DFT results

- lutetium tellurate in P4_2/mnm, #136: r2SCAN with independent particles and HSE06's gap Abbe number 43.5, difference in optical absorption threshold between polarizations 0.35 eV, high-frequency dielectric constant ε_∞ in the independent-particle approximation 3.67, photovoltaic efficiency limit for an absorber thickness of 500 nm 0.0 %, optical absorption coefficient α at 589 nm 0.00 per μm
- B-Ta2O5 in C2/c: r2SCAN with independent particles and HSE06's gap Abbe number 28.3, difference in optical absorption threshold between polarizations 0.06 eV, high-frequency dielectric constant ε_∞ in the independent-particle approximation 4.75, photovoltaic efficiency limit for an absorber thickness of 500 nm 0.0 %, optical absorption coefficient α at 589 nm 0.00 per μm; vs lab value: Ta2O5 (phase not stated): electronic permittivity = 4.84 (refractive index squared)
- orthorhombic lanthanum scandate: r2SCAN with independent particles and HSE06's gap Abbe number 42.2, difference in optical absorption threshold between polarizations 0.21 eV, high-frequency dielectric constant ε_∞ in the independent-particle approximation 4.17, photovoltaic efficiency limit for an absorber thickness of 500 nm 0.0 %, optical absorption coefficient α at 589 nm 0.00 per μm
- Mg3CdSe4 in P-43m: r2SCAN+rVV10 with independent particles and HSE06's gap Abbe number 13.8
- dolomite-type B2O6SnSr: r2SCAN with independent particles and HSE06's gap Abbe number 62.0, difference in optical absorption threshold between polarizations 0.54 eV, high-frequency dielectric constant ε_∞ in the independent-particle approximation 2.89, photovoltaic efficiency limit for an absorber thickness of 500 nm 0.0 %, optical absorption coefficient α at 589 nm 0.00 per μm
- bismuth trioxide in Pccn, #56: r2SCAN with independent particles and HSE06's gap Abbe number 18.1, difference in optical absorption threshold between polarizations 0.49 eV, high-frequency dielectric constant ε_∞ in the independent-particle approximation 4.70, photovoltaic efficiency limit for an absorber thickness of 500 nm 0.7 %, optical absorption coefficient α at 589 nm 0.00 per μm
- cristobalite-type germanium oxide in P4_12_12, #92: r2SCAN with independent particles and HSE06's gap Abbe number 51.3, difference in optical absorption threshold between polarizations 0.20 eV, high-frequency dielectric constant ε_∞ in the independent-particle approximation 2.69, photovoltaic efficiency limit for an absorber thickness of 500 nm 0.0 %, optical absorption coefficient α at 589 nm 0.00 per μm; vs lab value: GeO2 (P42/mnm): electronic permittivity = 4.1 (in the basal plane)
- Mg4SeTe3 in P-4m2, #115: r2SCAN+rVV10 with independent particles and HSE06's gap Abbe number 13.4, difference in optical absorption threshold between polarizations 0.08 eV, high-frequency dielectric constant ε_∞ in the independent-particle approximation 4.99, photovoltaic efficiency limit for an absorber thickness of 500 nm 3.1 %, optical absorption coefficient α at 589 nm 0.00 per μm